Computed values

Task: estimate the PBE result for Hf3Zr3CN5 in No. 10.
Answer: V/N 12 A^3/atom

Q: What does PBE+U give for GdHf2SiC in No. 63?
A: The heat of formation is -0.4 eV/atom.

Task: estimate the PET-OMat-S (machine-learned potential) result for CdPt7 in No. 225.
Answer: Hill shear modulus 50.58 GPa, VRH Young's modulus 140.8 GPa, elastic stiffness coefficient c11 257.9 GPa, elastic stiffness coefficient c12 196.0 GPa and elastic stiffness coefficient c44 70.35 GPa

Task: estimate the PBEsol result for FePt2Mn in No. 47 (-3% [010] uniaxial strain).
Answer: N(E) within ~0.4 eV of EF 0.677 states/eV per atom, highest spin moment of any atom 3.403 μ_B and σ (uniaxial, tension positive) -5.578 GPa

Q: What does PBEsol give for Sc2GaAlO6 in P-6m2 (+1.6% uniaxial strain along [0001])?
A: The strain averaged over the two transverse directions is -0.457 %.

Task: estimate the PBEsol result for BaSrTi2O6 in No. 225 ((111) biaxial strain, ε = -1.5%).
Answer: strain energy per atom 7.193 meV/atom and half-trace of the in-plane stress tensor (compression negative) -6.072 GPa

Q: What does AM05 give for Mn2Co2N in No. 123?
A: The theoretical energy gap is 0.0 eV.

Task: estimate the PBE result for Ni2ZnGa in No. 25 (+0.75% [001] uniaxial strain).
Answer: a-axis lattice constant 2.880 Å, b 5.834 Å, c-axis length 8.766 Å, density ρ 8.539 g cm⁻³, ⟨dNN⟩ 2.498 Å and distance from gallium to the closest atom in its first coordination shell 2.478 Å

Task: estimate the optB88-vdW result for HfZr2N3 in C2/m (+2.25% shear strain between [100] and [010]).
Answer: N(E) within ~0.4 eV of EF 0.312 states/eV per atom

Task: estimate the PBEsol result for Ni2GeSi in No. 31.
Answer: heat of formation -0.5 eV/atom

Q: What does TPSS give for WMoO6 in No. 225?
A: The theoretical energy gap is 0.2 eV.

Task: estimate the LDA result for Y3Sc3InN7 in No. 160.
Answer: V/N 12 A^3/atom

Task: estimate the LDA result for CaRuO2Se in No. 123 (remark: doubtful).
Answer: highest spin moment of any atom 0.000 μ_B

Q: What does PBEsol give for Sc2AlInN4 in Pmm2?
A: The conduction-band effective mass is 0.54 m₀.

Q: What does PBE give for B31 NiSi (-1% [010] uniaxial strain)?
A: The V/N is 12 A^3/atom.
In the lab, unstrained NiSi (Pnma) shows a volume of 12.10 Å³/atom (diffraction).

Task: estimate the MS2 result for an isolated sheet of NbWS2Te2 (+0.5% equibiaxial in-plane strain).
Answer: N(E) within ~0.2 eV of EF 0.616 states/eV per atom

Task: estimate the PBE result for VPt2NiSi2 in No. 26.
Answer: heat of formation -0.6 eV/atom

Q: What does revPBE give for MnFePtNi in No. 47 ((100) in-plane biaxial strain of +2%, no out-of-plane cell relaxation) (remark: not the ground state)?
A: The N(E) within ~0.2 eV of EF is 1.091 states/eV per atom, the spin polarization around the Fermi energy is -22.13 % and the highest spin moment of any atom is 3.229 μ_B.

Task: estimate the PBEsol+D3(BJ) result for Al2SeS in No. 8.
Answer: V/N 22 A^3/atom

Q: What does PBE give for Li2NdIn in No. 225 (remark: not the ground state; doubtful: the average over energy may be far from the value at the Fermi level itself, and can even change the other way)?
A: The N(E) within ~0.2 eV of EF is 4.637 states/eV per atom, the mean Fermi velocity ⟨vF⟩ is 0.361 10⁵ m/s and the spin polarization around the Fermi energy is 89.36 %.

Q: What does rev-vdW-DF2 give for CdZn3Te4 in No. 215?
A: The conduction-band effective mass is 0.06 m₀.

Q: What does PBEsol give for In2Ga3P2As3 in No. 44 (pressure: 2 GPa)?
A: The conduction-band effective mass is 0.04 m₀.

Task: estimate the r2SCAN result for Pt4GeSi3 in No. 36 (remark: doubtful: it includes the strain energy of another functional's geometry).
Answer: heat of formation -0.6 eV/atom

Task: estimate the PBE result for YZr3 in Pm-3m (remark: doubtful).
Answer: N(EF) 1.742 states/eV per atom

Task: estimate the PBE result for δ-AuSn in P63/mmc (+1% uniaxial strain along [1-100]).
Answer: strain averaged over the two transverse directions -0.455 %

Q: What does LDA give for TaSi4C3Ge2 in P3m1?
A: The N(E) within ~0.2 eV of EF is 0.305 states/eV per atom.

Task: estimate the HSE06 result for AlP in No. 186 (same cell size and shape as AlAs).
Answer: theoretical min. direct gap 2.885 eV
As measured, unstrained AlP (zincblende, F-43m) has a smallest direct gap of 3.62 eV (298 K).

Q: What does PBE give for ReMoO6 in No. 123 ((001) biaxial strain, ε = +1.6%)?
A: The N(E) within ~0.2 eV of EF is 0.165 states/eV per atom, the strain energy per atom is 12.96 meV/atom and the half-trace of the in-plane stress tensor (compression negative) is 9.084 GPa.

Task: estimate the MACE-MPA-0 (machine-learned potential) result for Pb2RuTaO6 in No. 123.
Answer: bulk modulus B0 168 GPa

Q: What does PBEsol give for hexagonal La2O3 (+0.75% [1-100] uniaxial strain)?
A: The strain averaged over the two transverse directions is -0.314 %.

Task: estimate the PBEsol result for Ni2In-type CaH2.
Answer: density ρ 2.175 g cm⁻³, ⟨dNN⟩ 2.302 Å, a-axis lattice constant 3.781 Å, c-axis length 5.192 Å and minimum pair distance r_min around Ca sites 2.183 Å
Experiment gives CaH2 (orthorhombic, Pnma) a density of 1.9 g/cm³ (calculated from unit cell).

Task: estimate the CHGNet 0.3.0 (machine-learned potential) result for CdZnSSe in P3m1.
Answer: V/N 25 A^3/atom